DFT results

Within HSE06, CuNpCsS3 (#63) is found to have a magnetization M of 0.50 μB per atom. MoWY2Si2C (#8) (+2% axial strain in the [001] direction) was studied in PET-OMAD-S (machine-learned potential), where its energy difference ΔE with respect to the unstrained lattice equals 2.452 meV atom⁻¹ and its tension-positive uniaxial stress equals 2.179 GPa. Hg3Cd2S3Se2 (#44) was studied in SCAN (remark: doubtful: the gap is so narrow that the bands may be crossed or inverted), where its computed band gap E_g equals 0.04 eV. SnSiGe2 (Amm2) was studied in HSE06 (remark: doubtful: it includes the strain energy of another functional's geometry), where its ΔE_f equals 0.07 eV per atom. Within evGW@r²SCAN, HfRb4S4 (#121) is found to have a computed band gap E_g of 4.98 eV. HfPd3 (#221) was studied in r²SCAN, where its ρ equals 13.12 g/cc, its nearest-neighbor distance averaged over all atoms equals 2.813 angstrom, its length of lattice vector a equals 3.979 angstrom and its average distance from the Hf site to its 12 nearest neighbors equals 2.813 angstrom. Within PBEsol, t-hafnium oxide (+0.8% axial strain in the [110] direction) (remark: doubtful: the result may have an error that comes from the set-up or the analysis) is found to have an average electron effective mass of 0.79 mₑ. Within PBEsol, AlCo4Mn2Si (#166) is found to have a K_0 of 230 GPa. AuSbAs (P213) (at 4 GPa) was studied in r²SCAN, where its length of lattice vector a equals 6.406 angstrom, its ρ equals 9.946 g/cc, its nearest-neighbor distance averaged over all atoms equals 2.620 angstrom, its distance from gold to the closest atom in its first coordination shell equals 2.607 angstrom, its longest center-to-vertex distance in the Au coordination polyhedron equals 2.732 angstrom and its relative volume change equals -3.905 %. Pd8Zr (#139) was studied in EAM (force field), where its c44 equals 53.50 GPa, its Poisson's ratio (Hill) equals 0.395, its longitudinal sound velocity v_l (polycrystalline) equals 4.236 km s⁻¹, its polycrystalline shear wave velocity equals 1.767 km s⁻¹ and its θ_D from the mean sound velocity equals 237.5 K. MgZrN2 (P3m1) was studied in r²SCAN, where its ρ equals 4.691 g/cc, its nearest-neighbor distance averaged over all atoms equals 2.085 angstrom, its length of lattice vector a equals 3.283 angstrom, its lattice parameter c equals 5.444 angstrom and its average distance from the Mg site to its 4 nearest neighbors equals 2.128 angstrom. SrMnPb (P4/nmm) was studied in HSE06 (remark: not the ground state), where its N(E) within ~0.2 eV of E_F equals 0.226 states/eV per atom, its spin polarization ratio near the Fermi energy equals -49.18 % and its largest single-site spin moment (m_max) equals 4.563 μ_B. Within r²SCAN, CoRu7Ta2 (#156) is found to have a ΔE_f of 0.08 eV per atom. GaRu2ErC (#63) was studied in PET-OMat-S (machine-learned potential), where its average volume per atom equals 15.7 A^3/atom. Within revTPSS, CuAuAs2O2Se2 (#115) is found to have a N(E) within ~0.2 eV of E_F of 0.123 states/eV per atom. zinc aluminate spinel (#227) (+1.2% equibiaxial strain in (111)) was studied in GW (G0W0 from r²SCAN), where its computed minimum direct band gap equals 6.601 eV. B20 ruthenium monosilicide (+1.6% axial strain in the [110] direction) was studied in HSE06, where its average volume per atom equals 12.9 A^3/atom. Within PBEsol+D3(BJ), Mg4BeSe5 (#82) is found to have an average electron effective mass of 0.19 mₑ. In experiments on AlFe2B2 (Cmmm), the net moment is 0.48 μB/atom (at 2 K, by magnetometry, on a single crystal). AlFe2B2 MAB phase (under biaxial strain of +2.4% in the (001) plane, other dimensions fixed) was studied in PBEsol, where its magnetization M equals 0.48 μB per atom. Within PET-OMAD-S (machine-learned potential), Ga2In3As2Sb3 (#8) is found to have a θ_D from the mean sound velocity of 217.5 K. Within LDA, Zn6ScY (#123) is found to have a computed band gap E_g of 0.00 eV. SnO (Cmce) was studied in revTPSS, where its hole eff. mass (directional harmonic avg.) equals 0.722 mₑ. tin sesquiselenide (#166) was studied in optB86b-vdW (remark: doubtful: it includes the strain energy of another functional's geometry), where its ΔE_f equals -0.36 eV per atom. Within WC, CoIrMo2 (#123) is found to have a N(E) within ~0.2 eV of E_F of 0.603 states/eV per atom and an average v_F of 5.484 10⁵ m/s.